Calculations on Al<sub>5</sub>Ni<sub>4</sub>Co [P3m1, no. 156] (-2.4% isotropic strain within the (0001) plane) with HSE06 yield an electronic density of states near the Fermi level (within about 0.2 eV) of 0.310 states/eV per atom, a spin polarisation of the electronic states near the Fermi level of -18.63 % and a largest local spin magnetic moment μ<sub>spin</sub> of 1.802 μ_B. With MACE-MPA-0 (machine-learned potential), we obtain for RhSn2 [Pnma] (remark: without LO-TO splitting) an ω<sub>max</sub>(Γ) of 175 cm⁻¹. With GW (G₀W₀@PBE), we obtain for CO<sub>2</sub> [P4<sub>2</sub>/mnm, no. 136] a calculated electronic band gap of 10.39 eV. In experiments on WP2 (Cmc21), the volume is 14.64 Å³/atom (diffraction). With rev-vdW-DF2, we obtain for WP<sub>2</sub> [I4/mcm, no. 140] an atomic volume of 14.7 Å^3/atom. With r2SCAN, we obtain for Sc6Zn4CdSi [Cmmm] a compression modulus of 83 GPa. Calculations on NiZrAs [Cmcm, no. 63] (+0.8% isotropic strain within the (001) plane) with LDA yield an electronic density of states near the Fermi level (within about 0.2 eV) of 0.830 states/eV per atom. Calculations on C15 Cr<sub>2</sub>Nb (ε_[110] = -1%, uniaxial) with PBEsol yield an electronic density of states near the Fermi level (within about 0.2 eV) of 1.165 states/eV per atom, an E(ε) − E(0) of 0.839 meV atom⁻¹ and a σ (uniaxial, tension positive) of -1.892 GPa. With revTPSS, we obtain for Al<sub>2</sub>RhNiAg<sub>2</sub> [P4mm, no. 99] (at p = 5 GPa) an electronic density of states near the Fermi level (within about 0.4 eV) of 0.591 states/eV per atom. Experimentally, unstrained GaSe (P63/mmc) has a volume of 24.24 Å³/atom (diffraction). With HSE06+D3, we obtain for beta-GaSe (ε_[11-20] = +1%, uniaxial) an atomic volume of 25.2 Å^3/atom. Calculations on BaSi<sub>7</sub>P<sub>10</sub> [P1, no. 1] (+1.6% isotropic strain within the (001) plane) with r2SCAN (remark: doubtful) yield a CBM effective mass of 0.37 m_e. With PBEsol, we obtain for MgCd<sub>5</sub>S<sub>5</sub>Se [Cm, no. 8] a directionally averaged hole effective mass (harmonic mean) of 0.385 m_e. With PET-OMat-S+D3(BJ) (machine-learned potential), we obtain for BaMn2O8 [P-3m1] a C<sub>11</sub> of 44.49 GPa, a C<sub>12</sub> of 24.57 GPa, a C<sub>13</sub> of 19.40 GPa, a C<sub>33</sub> of 19.45 GPa and a C<sub>44</sub> of -24.46 GPa. With r2SCAN, we obtain for Co<sub>3</sub>AlRu<sub>3</sub> [R3m, no. 160] (uniaxially strained by -3.6% along [0001], zero transverse strain) (remark: not the ground state) an electronic density of states near the Fermi level (within about 0.2 eV) of 0.864 states/eV per atom, a spin polarisation of the electronic states near the Fermi level of -25.52 % and a largest local spin magnetic moment μ<sub>spin</sub> of 2.047 μ_B. Calculations on C<sub>6</sub>H<sub>8</sub>I<sub>2</sub>N<sub>2</sub>Ni [P2/c, no. 13] with SOGGA yield a CBM effective mass of 1.86 m_e. With AM05, we obtain for AuCrZr<sub>2</sub> [P4/mmm, no. 123] (with the lattice vectors of Zr<sub>2</sub>MoAu) an electronic density of states near the Fermi level (within about 0.2 eV) of 1.042 states/eV per atom and a Fermi velocity averaged over the Fermi surface of 3.048 10⁵ m/s. With PBEsol, we obtain for Pd<sub>4</sub>OsSc<sub>5</sub> [P4/mmm, no. 123] an atomic volume of 17.1 Å^3/atom.